Crystal	Symmetry	System	Theory	Remark	Result	measured
Mo2WS6	-	2D sheet, +4.5% equibiaxial in-plane strain	HSE06	-	electron affinity 4.96 eV	-
Cr3K2CsTe6	C2/m, No. 12	(001)-layered antiferromagnetic order	HSE06	-	net moment 0.00 μB per atom	-
InMn2Rh3	P4/mmm	-1.6% uniaxial strain along [001]	LAK	-	density of states within about 0.2 eV of the Fermi level 0.623 states/eV per atom; spin polarisation near the Fermi level 39.95 %; largest spin moment on one atom 3.998 μB; energy relative to the unstrained cell 2.341 meV/atom; uniaxial stress, positive in tension -2.784 GPa	-
C32H34N2O2Te2	P-1	-	HSE06+D3(BJ)	-	calculated band gap 1.01 eV	-
ScKC2O6	R-3, No. 148	-	r²SCAN	-	mean electron mass 1.20 electron masses	-
Ti2ZrPb3O9	Pm, No. 6	-	PBEsol	-	calculated band gap 1.97 eV	-
LuYH2O2S2	Pm, No. 6	+2.4% biaxial strain parallel to (001)	PET-OMAD-S (machine-learned potential)	-	volume 15.1 Å³ per atom	-
YScO4	Cm	-0.5% biaxial strain in the (001) plane	DD-r2SCANH	-	calculated smallest direct gap 6.362 eV	-
Rh2PuSi2	I4/mmm, No. 139	-	PBEsol	not the ground state	density of states within about 0.2 eV of the Fermi level 1.619 states/eV per atom; spin polarisation near the Fermi level 73.54 %; largest spin moment on one atom 5.004 μB	-
AlPt2Ti	P4/mmm, No. 123	-3% biaxial strain parallel to (001)	r²SCAN	-	density of states within about 0.2 eV of the Fermi level 0.480 states/eV per atom; mean Fermi velocity 4.790 10⁵ m/s; mean in-plane stress, positive in tension -8.007 GPa	-
CS2 (carbon disulfide)	P42/mnm, No. 136	under an applied pressure of 0.5 GPa	HSE06+D3	-	calculated smallest direct gap 3.843 eV; elastic constant C11 6.95 GPa; elastic constant C12 7.60 GPa; elastic constant C13 4.79 GPa; elastic constant C33 8.19 GPa; elastic constant C44 1.97 GPa	-
Ga6P2AsSb3	P3m1	-	PBEsol	-	volume 24.7 Å³ per atom	-
Al3Cr	I4/mmm, No. 139	uniaxial strain ∥ [001]: -2%	SOGGA11	not the ground state	net moment 0.44 μB per atom	-
Li2CuBiS4	Pc	-	PBEsol	-	energy of formation -0.57 eV per atom	-
C8H6Te2	P21/c	-	rVV10	-	hole mass (harmonic mean over directions) 1.052 m_e	-
TiMnFePt	Pmmm	-	MVS	doubtful	density of states within about 0.2 eV of the Fermi level 0.535 states/eV per atom; mean Fermi velocity 2.942 10⁵ m/s; spin polarisation near the Fermi level -78.60 %; largest spin moment on one atom 3.437 μB	-
CrP (chromium phosphide)	I41md, No. 109	at the lattice parameters of VP	PBEsol+DMFT	-	largest lasting moment of a d shell in the paramagnet 0.609 μB; largest instantaneous moment of a d shell 2.038 μB; mass enhancement of the quasiparticles 1.589	-
VTiB6	Cm, No. 8	-	MACE-MPA-0 (machine-learned potential)	-	energy of formation -0.49 eV per atom	-
CoFeVTi	F-43m, No. 216	+1.6% biaxial strain parallel to (001)	PBEsol+DMFT	-	largest lasting moment of a d shell in the paramagnet 0.716 μB; largest instantaneous moment of a d shell 1.970 μB; mass enhancement of the quasiparticles 1.988	-
Pd2Ti	I4/mmm, No. 139	uniaxial [100] strain of +3%, laterally clamped	MEAM (force field)	-	energy relative to the unstrained cell 7.678 meV/atom; uniaxial stress, positive in tension 5.299 GPa	-
ScNbO4 (scandium niobate)	Cmmm, No. 65	uniaxial strain ∥ [100]: +1.6%	HLE16	-	mean electronic relative permittivity 5.726; long-wavelength refractive index (mean over directions) 2.393	-
Bi2S2Se	R3m, No. 160	-	rev-vdW-DF2	without LO-TO splitting	top optical phonon 245 cm⁻¹	-
GaAlS3	Cmc21	-2.25% biaxial strain in the (010) plane, other dimensions held	HSE06+D3	-	mean distance to the nearest neighbour 2.251 Å; shortest distance from Al to its first shell of neighbours 2.328 Å; longest distance from Al to its first shell of neighbours 2.458 Å	-
C10H8N2S2	P21/c, No. 14	under an applied pressure of 0.5 GPa	rVV10	-	volume 10.2 Å³ per atom	C10H8N2S2 (P21/c) at ambient pressure: volume = 10.94 Å³/atom (153 K, diffraction)